At the DFT-PBE level, N2NbZr (P4/mmm) (remark: without LO-TO splitting) shows a highest-frequency Γ mode without LO–TO splitting of 506 cm⁻¹.
According to DFT-PBE, ordered Ge0.625Si0.375 (P3m1) (+0.5% (0001) biaxial strain) has a cell volume per atom of 22.5 A^3/atom.
At the DFT-PBE level, Co3Pd5Ni2 (P3m1) (at 7.5 GPa) shows a calculated VBM–CBM gap of 0.00 eV.
According to MACE-MPA-0 (machine-learned potential), CoLa4Mn3Si4 (Pmm2) (remark: without LO-TO splitting) has a highest-frequency Γ mode without LO–TO splitting of 302 cm⁻¹.
According to PBE+D4, Al2AsGa2P3 (Fmm2) (uniaxially strained by +2% along [010]) has a calculated E_g^dir of 1.373 eV.
According to DFT (LDA), In2GaAlO6 (P-6m2) (remark: without LO-TO splitting) has a highest-frequency Γ mode without LO–TO splitting of 737 cm⁻¹.
In the lab, AlCuO2 (P63/mmc) at ambient pressure shows a volume of 9.99 Å³/atom (diffraction). According to PET-OMat-S (machine-learned potential), 2H-AlCuO2 (at 3 gigapascals) has a cell volume per atom of 10.0 A^3/atom.
At the DFT (r2SCAN) level, ordered Ag2Se0.5Te0.5 (Pc) (at 1 gigapascals) shows a calculated E_g^dir of 0.390 eV.
At the TPSS level, CdHgSeTe (P3m1) (-1% biaxial strain in the (0001) plane) shows a cell volume per atom of 33.0 A^3/atom.
According to hybrid DFT (HSE06), GaN6Sc2Y3 (P3m1) (+1.6% (11-20) biaxial strain) has a calculated E_g^dir of 1.793 eV.
At the DFT-PBEsol level, cubic SiV3 (+1% biaxial (111) strain at constant perpendicular cell length) shows a lowest ω_opt(Γ) (< 0 if imaginary) of 96.19 cm⁻¹.
According to DFT-PBEsol, GaN4ScY2 (P2/m) (using the Y2ScInN4 cell parameters) has an average nearest-neighbour interatomic distance of 2.312 angstrom and an average of the 6 shortest interatomic distances from the Ga site of 2.318 angstrom.